First-principles data

We ran MACE-MPA-0 (machine-learned potential) on GaNO4 (space group P3121) (remark: without LO-TO splitting) and found that its highest Γ-point phonon frequency is 915 cm^-1.

When rock salt titanium nitride (space group Fm-3m) is calculated with DFT-LDA (remark: without LO-TO splitting), the highest Γ-point phonon frequency is 552 cm^-1.

When wurtzite zinc sulfide (space group P63mc) is calculated with PBE+D3(BJ) (remark: without LO-TO splitting), the highest Γ-point phonon frequency is 339 cm^-1. Experiment gives ZnS (F-43m) a highest zone-centre phonon of 277 cm⁻¹ (Raman scattering at room temperature).

When hcp nickel (space group P63/mmc) is calculated with GGA-PBEsol (remark: without LO-TO splitting), the highest Γ-point phonon frequency is 306 cm^-1.

We ran GGA-PBE on a two-dimensional crystal of niobium diselenide (remark: without LO-TO splitting) and found that its highest Γ-point phonon frequency is 285 cm^-1.

We ran GFN1-xTB (tight binding) on Ge5Si (space group P3m1) ((11-20) in-plane biaxial strain of +1.5%) (remark: without LO-TO splitting) and found that its highest Γ-point phonon frequency is 308 cm^-1.

We ran MACE-MPA-0 (machine-learned potential) on the calcium tin selenide Ca3SnSe4 (space group Pmmm) (remark: without LO-TO splitting) and found that its highest Γ-point phonon frequency is 202 cm^-1.

We ran revPBE on zinc-blende GaSb (space group F-43m) (remark: without LO-TO splitting) and found that its highest Γ-point phonon frequency is 208 cm^-1. When it is measured, the highest zone-centre phonon is 226 cm⁻¹ (by Raman scattering, on a bulk sample).

We ran GGA-PBEsol on rock salt niobium nitride (remark: without LO-TO splitting) and found that its highest Γ-point phonon frequency is 406 cm^-1.

We ran MACE-MPA-0 (machine-learned potential) on carbon (space group Fd-3m) (uniaxially strained by -2% along [001]) (remark: without LO-TO splitting) and found that its highest Γ-point phonon frequency is 1195 cm^-1. As measured, unstrained C (diamond, Fd-3m) has a highest zone-centre phonon of 1331 cm⁻¹ (Raman).

We ran r2SCAN+rVV10 on iron selenide (space group P4/nmm) (in the FeTe lattice) (remark: without LO-TO splitting) and found that its highest Γ-point phonon frequency is 344 cm^-1.

We ran SevenNet-0 (machine-learned potential) on CdZnGeO4 (space group Imma) (remark: without LO-TO splitting) and found that its highest Γ-point phonon frequency is 595 cm^-1.

When SnSiO4 (space group I41/amd) is calculated with GGA-PBEsol (remark: without LO-TO splitting), the highest Γ-point phonon frequency is 983 cm^-1.

When alpha-quartz silica (space group P3221) (uniaxially strained by -3% along [1-100]) is calculated with GGA-PBEsol (remark: without LO-TO splitting), the highest Γ-point phonon frequency is 1139 cm^-1. Experiment gives unstrained SiO2 (P3221) a highest zone-centre phonon of 1157 cm⁻¹ (1.5 K, infrared reflectivity fit).

We ran GGA-PBEsol on GeSi3 (space group Imm2) (+0.5% biaxial strain in the (010) plane) (remark: without LO-TO splitting) and found that its highest Γ-point phonon frequency is 487 cm^-1. Measurements on Si0.75Ge0.25 (diamond-type random alloy, Fd-3m) find a highest zone-centre phonon of 502 cm⁻¹ (film, 300 K, Raman scattering).

When InTlNSb (space group P3m1) is calculated with GGA-PBEsol (remark: without LO-TO splitting), the highest Γ-point phonon frequency is 492 cm^-1.

When PbSi3 (space group R3m) is calculated with SevenNet-0 (machine-learned potential) (remark: doubtful: it relaxed to a cell whose proportions differ from the given one's by over 8%; without LO-TO splitting), the highest Γ-point phonon frequency is 450 cm^-1.

We ran PET-OMAD-S (machine-learned potential) on the hafnium titanium nitride HfTiN2 (space group R3m) (remark: without LO-TO splitting) and found that its highest Γ-point phonon frequency is 542 cm^-1.

We ran PET-OMAD-S (machine-learned potential) on La2PtZnGe2 (space group P-6m2) (remark: without LO-TO splitting) and found that its highest Γ-point phonon frequency is 216 cm^-1.

When rutile (titanium dioxide) (under 3 GPa) is calculated with GGA-PBE (remark: without LO-TO splitting), the highest Γ-point phonon frequency is 786 cm^-1. When TiO2 (rutile, P42/mnm) at ambient pressure is measured, the highest zone-centre phonon is 826 cm⁻¹ (Raman-active B2g mode).

We ran MACE-MPA-0 (machine-learned potential) on the Fe-Co-Pt compound FeCoPt (space group C2/m) (remark: without LO-TO splitting) and found that its highest Γ-point phonon frequency is 223 cm^-1.

When rutile hafnium oxide (space group P42/mnm) is calculated with GGA-PBEsol (remark: without LO-TO splitting), the highest Γ-point phonon frequency is 782 cm^-1. Experiment gives HfO2 (monoclinic, P21/c) a highest zone-centre phonon of 774 cm⁻¹ (highest Raman-active mode, Raman spectroscopy).

We ran r2SCAN meta-GGA on the gallium aluminum nitride Ga5AlN6 (space group P3m1) (under biaxial strain of -3.6% in the (10-10) plane, other dimensions fixed) (remark: without LO-TO splitting) and found that its highest Γ-point phonon frequency is 866 cm^-1.

When a two-dimensional crystal of hafnium diselenide (uniaxially strained in-plane by +2.4%, normal to a shortest lattice vector, remaining dimensions unchanged) is calculated with DFT-LDA (remark: without LO-TO splitting), the highest Γ-point phonon frequency is 222 cm^-1.